DFT results

formula & space group & case & theory & remark & result & measured \\
\hline
Ta₂WReP₄ & P6̄m2 & - & DFT-PBEsol & - & enthalpy of formation -0.7 eV/atom & - \\
SrLaAuGa & F4̄3m & - & DFT-r2SCAN & - & calculated E_g 0.0 eV & - \\
Ga2Al2BAs5 & R3m & - & GFN1-xTB (tight binding) & - & volume 21 Å³ per atom & - \\
Si & P2₁/m & - & DFT-HSE06 & - & calculated E_g 0.8 eV & Si (diamond, Fd-3m): band gap = 1.14 eV \\
In₂Ga₂NAs₃ & Cm & - & r²SCAN+D4 & - & mixing enthalpy with respect to Cm Ga₄NAs₃ and Cm In₄NAs₃ -16.57 meV/atom & - \\
Li2ZnSiSe2S2 & C2 & - & DFT-HSE06 & without LO-TO splitting & top zone-centre optical mode 508 cm^-1 & - \\
La2Cu2GeSn & P3m1 & on the lattice of Y2Cu2GeSn & DFT-PBEsol & - & D(E) averaged from about 0.2 eV below to about 0.2 eV above E_F 0.171 states/eV per atom & - \\
In₃Al₂NP₄ & R3m & - & DFT-HSE06 & - & electron effective mass m* 0.11 m0 & - \\
YV₂Ge₂ & I4/mmm & - & SevenNet-0 (machine-learned potential) & - & enthalpy of formation -0.6 eV/atom & - \\
Al2RuCu & Fm-3m & - & BEEF-vdW & without LO-TO splitting & top zone-centre optical mode 310 cm^-1 & - \\
InGaAl3Sb5 & Imm2 & - & DFT (LDA) & - & harmonic mean of the directional hole effective masses 0.090 m0 & - \\
Mg₃V₂O₈ & R3̄m & - & DFT-r2SCAN & - & enthalpy of formation -2.8 eV/atom & - \\
TaGa2 & P4/mmm & - & DFT-r2SCAN & - & enthalpy of formation -0.1 eV/atom & - \\
ZrTaSi & P-62m & - & DFT-r2SCAN & - & volume 18 Å³ per atom & - \\
Mn₄Al₄Si₃Ge & I4mm & - & PBEsol+DMFT & - & largest persistent d-electron local moment in the paramagnet 1.832 Bohr magnetons; largest instantaneous d-shell magnetic moment 2.505 Bohr magnetons & - \\
PdP₂O₆ & Pmna & - & DFT-HSE06 & - & volume 14 Å³ per atom & volume = 13.41 Å³/atom (diffraction) \\
Ga₃AlP₂Sb₂ & Cmm2 & +4.5% [001] uniaxial strain, lateral dimensions fixed & DFT-PBEsol & doubtful: the gap is so narrow that the bands may be crossed or inverted & calculated E_g 0.0 eV & - \\
In₄PAs₂Sb & I4̄ & - & mTASK & - & electron effective mass m* 0.04 m0 & - \\
CaPtAs₂O₈ & C2/m & - & SevenNet-l3i5+D3(BJ) (machine-learned potential) & - & enthalpy of formation -1.4 eV/atom & - \\
Au & Fm-3m & +3% uniaxial strain along [001], other dimensions held & DFT-r2SCAN & - & basal-plane ρ_e-ph at 300 K 3.644 uOhm cm; phonon-induced electrical resistivity in the c direction at 300 K 3.733 uOhm cm; electron-phonon coupling parameter 0.260; electron mean free path (EMFP) at 300 K 24.46 nm & unstrained Au (Fm-3m): resistivity = 2.19 μΩ cm (293 K), resistivity = 2.3 μΩ cm (bonding wire), electron–phonon coupling constant = 0.13 (femtosecond pump-probe reflectivity) \\
FeAs₂O & Pmc2₁ & - & r²SCAN+D3(BJ) & - & enthalpy of formation -0.5 eV/atom & - \\
AgCuIn₂Te₄ & I4̄ & - & DFT-r2SCAN & without LO-TO splitting & top zone-centre optical mode 170 cm^-1 & - \\
Cs₂PdH₄ & P4₂/mnm & +3.6% [001] uniaxial strain, lateral dimensions fixed & optB88-vdW & - & calculated E_g (direct) 3.023 eV & - \\
BeCd2Hg2Se5 & I-4m2 & - & PET-OMat-S (machine-learned potential) & - & volume 27 Å³ per atom & - \\
H3OI & R3m & - & r²SCAN+D3(BJ) & without LO-TO splitting & top zone-centre optical mode 2967 cm^-1 & - \\
perovskite BiInO₃ & Pna2₁ & +2.4% (001) biaxial strain & DFT-HSE06 & - & calculated E_g (direct) 4.098 eV & - \\
Zn₃AgCu₂ & P4/mmm & - & PET-OMAD-S (machine-learned potential) & - & Hill shear modulus 29.55 GPa; VRH-averaged elastic modulus E 81.76 GPa; elastic stiffness c11 137.4 GPa; elastic stiffness c12 98.84 GPa; elastic stiffness c13 115.0 GPa; elastic stiffness c33 119.3 GPa & - \\
Mg₂ScSn & P4/mmm & - & DFT-PBEsol & - & D(E) averaged from about 0.2 eV below to about 0.2 eV above E_F 0.375 states/eV per atom; average v_F 6.392 10⁵ m/s; Hill shear modulus 44.83 GPa; VRH-averaged elastic modulus E 107.8 GPa; elastic stiffness c11 109.8 GPa; elastic stiffness c12 50.67 GPa & - \\
K₂SnSe₃ & P1̄ & -1.5% (001) biaxial strain & DFT-r2SCAN & - & lattice parameter a 6.834 Å; lattice constant b 7.537 Å; cell length c 8.769 Å; density 3.605 g/cm^3; mean nearest-neighbour (NN) spacing 2.789 Å; shortest Se nearest-neighbour distance 2.474 Å & unstrained K2SnSe3 (triclinic, P-1): density = 3.53 g/cm³ (single crystal, calculated from X-ray cell) \\
PtZn₂ & P3̄m1 & - & vdW-DF-C09 & - & D(E) averaged from about 0.2 eV below to about 0.2 eV above E_F 0.421 states/eV per atom & - \\
Ba8SiGe3O16 & Pm & - & DFT-PBEsol & - & average high-frequency dielectric constant 3.770; static refractive index n(0) averaged over directions 1.942 & - \\
In₂Al₂P₃Sb & R3m & -1% (112̄0) biaxial strain & DFT-HSE06 & - & calculated E_g (direct) 1.185 eV; strain energy 2.249 meV/atom; average in-plane stress (tensile positive) -1.443 GPa & - \\